Simulation summary

compound  symmetry  case  method  remark  calculated band gap [eV]  experimental value
Rh2Ni3  -  (0001) film, about 10 Å thick ({111} on the underlying cubic axes), with Cu for the outermost Ni  DFT-PBEsol  -  0.00  -
Pt2AgTe3  P-3m1  (0001)-oriented surface, d_slab = 15.5 Å  DFT-r2SCAN  -  0.00  -
Ta2NbVS10  Pm  -  B1WC  -  1.59  -
Cd3SSeTe  Imm2  (100)-oriented surface, d_slab = 8.7 Å  HSE06@PBE  -  1.88  -
InAlGa2P2Sb2  P1  -  HLE16  -  1.00  -
Mg5Bi  -  (10-10) film, about 8 Å thick ({11-20} on the underlying hexagonal axes), with Cd for the outermost Mg  DFT-HSE06  -  0.00  -
CaBiO2I  Cmcm  -  DFT-HSE06  -  3.78  -
chlorothiodithiazyl chloride (N2S3Cl2)  P21  2D sheet, 1 ML  rVV10  -  1.37  -
La6SeSO6  R3  -  evGW0@r2SCAN  -  1.43  -
La3GeN  -  (100) thin film, around 10 Å in thickness, indices relative to the ordered structure's axes, outermost La exchanged for Gd  HSE12s  -  0.00  -
NiCu3  -  (001) thin film, approximately 13 Å in thickness, {10-10}-oriented with respect to the parent hexagonal axes  DFT-HSE06  -  0.00  -
Ca3PtAl3Sn2  P-62m  (10-10)-oriented surface, d_slab = 12.5 Å  DFT-HSE06  -  0.00  -
Mg2SnSiAs4  I-4  (100)-oriented surface, d_slab = 6.0 Å  DFT-HSE06  -  1.57  -
Te2SeO7  Pmn21  -  HSE06+D3(BJ)  -  4.54  -
PtPb2  I4/mcm  (100)-oriented surface, d_slab = 10.5 Å  HISS+SOC  -  0.00  -
Sc4SiPS2  -  (100) thin film, thickness ≈ 10 Å, In substituted for the outermost Sc  DFT-HSE06  -  0.00  -
YAlSi  P-62m  (10-10) surface, 12.1 Å film  DFT-PBEsol  -  0.00  -
lithium metastannate (Li2SnO3)  Cmc21  (100)-oriented surface, d_slab = 5.0 Å  HSE06@PBE  -  4.13  -
SrSc4Zn5  P4/mmm  (110)-oriented surface, d_slab = 4.8 Å  DFT-HSE06  -  0.00  -
Zr2InAl  P4/mmm  (110) surface, 6.5 Å film  DFT-HSE06  -  0.00  -
La2YScO6  P21/c  -  DFT-r2SCAN  -  4.75  -
RbK2ReO4  I-4  -  revPBE0  -  4.01  -
Pd4CuNiIn6  I4/mmm  -  DFT-PBEsol  -  0.00  -
Cd4ZnS4Te  I-4m2  (100)-oriented surface, d_slab = 8.3 Å  DFT-HSE06  -  1.78  -
Cs2MoOCl5  I4mm  (100) surface, 7.2 Å film  DFT-PBEsol  -  0.78  -
TiMn2O6  P-31m  -  DFT-HSE06  not the ground state  2.56  -
tin(IV) oxide (SnO2)  Pnma  (100)-oriented surface, d_slab = 9.2 Å  DFT-PBEsol  -  0.50  bulk SnO2 (rutile, P42/mnm): band gap 3.8 eV (powder, UV-vis-NIR diffuse reflectance)
Fe2Sb2SeS  P-1  -  DFT-HSE06  -  1.18  -
CsRb3Pt2Bi4  Amm2  -  GW (G0W0@r2SCAN)  -  0.70  -
MgY3Pd2CuAl2  Amm2  (110) surface, 7.5 Å film  HSEsol  -  0.00  -
MgRuGa2  P21/c  (010)-oriented surface, d_slab = 11.1 Å  PBEsol+DMFT  -  0.00  -
ScPt5As  P4/mmm  -  MS2  -  0.00  -